- Mg₆Te₅Se in C2/m, no. 12, -2.4% axial strain in the [010] direction: HSE average volume per atom 24.7 Å³/atom
- SbSe₂ in C2/m, no. 12, -2% isotropic strain within the (001) plane: HSE06+D3 average volume per atom 27.2 Å³/atom
- GdBi₂O₄Cl in P4/mmm, no. 123: r²SCAN average volume per atom 17.0 Å³/atom; vs measured: volume 16.75 Å³/atom (diffraction)
- AuIn2SnBi in P3m1, +1.5% biaxial strain in the (0001) plane: BLYP average volume per atom 32.5 Å³/atom
- CdZn₄S₂Te₃ in Cm, no. 8: r²SCAN average volume per atom 25.8 Å³/atom
- CrPt4CoP in P4/mmm: BEEF-vdW (remark: doubtful) average volume per atom 14.9 Å³/atom
- cadmium indium oxide (Cd₇In₃O₂) in Cmmm, no. 65: r²SCAN average volume per atom 21.7 Å³/atom
- Y₄SiPTe₂ in Imma, no. 74: PET-OMAD-S (machine-learned potential) average volume per atom 25.6 Å³/atom
- Fe3Al2Si in P-3m1: GGA-PBEsol average volume per atom 11.0 Å³/atom
- intermetallic MgTaCoAu in P4mm, no. 99: PET-OMat-S (machine-learned potential) average volume per atom 16.4 Å³/atom
- rubidium strontium tin sulfide (Rb₂SrSn₂S₄) in C2/m, no. 12, +1% isotropic strain within the (001) plane: GGA-PBEsol average volume per atom 29.9 Å³/atom
- epsilon-Cu3Sn in Pmmn: optPBE-vdW average volume per atom 14.9 Å³/atom; vs measured: volume 14.05 Å³/atom (diffraction)